KCl was studied in HSE06, where its stiffness matrix element C33 equals 39.0 GPa, its stiffness matrix element C44 equals 6.8 GPa and its stiffness matrix element C66 equals 6.8 GPa. Experiment gives it a C44 of 6.3 GPa (cubic, single crystal).

cubic perovskite MnTlCl₃ in Pm3̄m was studied in r2SCAN, where its stiffness matrix element C33 equals 67.6 GPa, its stiffness matrix element C44 equals 18.0 GPa and its stiffness matrix element C66 equals 18.0 GPa.

γ-CuBr in F4̄3m was studied in RPBE, where its stiffness matrix element C33 equals 42.4 GPa, its stiffness matrix element C44 equals 17.8 GPa and its stiffness matrix element C66 equals 17.8 GPa. When it is measured, the C44 is 14.7 GPa.

Within rev-vdW-DF2, Ag in Fm-3m is found to have a stiffness matrix element C33 of 125 GPa, a stiffness matrix element C44 of 46.2 GPa and a stiffness matrix element C66 of 46.2 GPa. Experimentally, Ag (Fm-3m) has a C44 of 46.1 GPa (single crystal).

crednerite (MnCuO₂) was studied in HSE06+D3, where its stiffness matrix element C33 equals 416 GPa, its stiffness matrix element C44 equals 25.3 GPa and its stiffness matrix element C66 equals 50.1 GPa.

Within revPBE, L12-ordered Pt₃Co is found to have a stiffness matrix element C33 of 305 GPa, a stiffness matrix element C44 of 105 GPa and a stiffness matrix element C66 of 105 GPa. Measurements on it find a C44 of 102 GPa (L12 ordered (Cu3Au type), single crystal, 300 K, inelastic neutron scattering).

Si was studied in revTPSS, where its stiffness matrix element C33 equals 157 GPa, its stiffness matrix element C44 equals 75.6 GPa and its stiffness matrix element C66 equals 75.6 GPa. In the lab, it shows a C33 of 165.7 GPa (single crystal, literature standard; sample axes, axes 1 and 2 not cube axes) and a C44 of 79 GPa (A4 (diamond), single crystal).

Within r²SCAN+D4, rutile-type FeF₂ is found to have a stiffness matrix element C33 of 187 GPa, a stiffness matrix element C44 of 36.3 GPa and a stiffness matrix element C66 of 83.1 GPa. Measurements on it find a C33 of 173.2 GPa (298 K).

huntite-type GdFe₃B₄O₁₂ was studied in B3LYP, where its stiffness matrix element C33 equals 209 GPa, its stiffness matrix element C44 equals 49.7 GPa and its stiffness matrix element C66 equals 74.1 GPa.

Within rev-vdW-DF2, Ni is found to have a stiffness matrix element C33 of 294 GPa, a stiffness matrix element C44 of 135 GPa and a stiffness matrix element C66 of 135 GPa. When Ni (Fm-3m) is measured, the C44 is 122 GPa (single crystal, 298 K, zero magnetic field).

MnP-type CrAs was studied in HSE06+D3, where its stiffness matrix element C33 equals 160 GPa, its stiffness matrix element C44 equals 116 GPa and its stiffness matrix element C66 equals 54.1 GPa.

Within r²SCAN0, TbB₄ in P4/mbm is found to have a stiffness matrix element C33 of 475 GPa, a stiffness matrix element C44 of 118 GPa and a stiffness matrix element C66 of 145 GPa.

Within rev-vdW-DF2, α-MoSi₂ is found to have a stiffness matrix element C33 of 493 GPa, a stiffness matrix element C44 of 194 GPa and a stiffness matrix element C66 of 191 GPa. In experiments on MoSi2 (I4/mmm), the C33 is 514.5 GPa, the C44 is 207 GPa (C11b, single crystal, 0 K values) and the C66 is 193.6 GPa.

rocksalt NbC was studied in PBE, where its stiffness matrix element C33 equals 662 GPa, its stiffness matrix element C44 equals 170 GPa and its stiffness matrix element C66 equals 170 GPa. Measurements on it find a C44 of 150 GPa (rock salt, single crystal).

alpha-Sn in Fd-3m was studied in vdW-DF-cx, where its stiffness matrix element C33 equals 60.3 GPa, its stiffness matrix element C44 equals 27.1 GPa and its stiffness matrix element C66 equals 27.1 GPa. In experiments on Sn (Fd-3m), the C44 is 36 GPa (gray tin (α), single crystal).

baddeleyite (ZrO₂) was studied in revPBE+D3, where its stiffness matrix element C33 equals 197 GPa, its stiffness matrix element C44 equals 84.6 GPa and its stiffness matrix element C66 equals 127 GPa.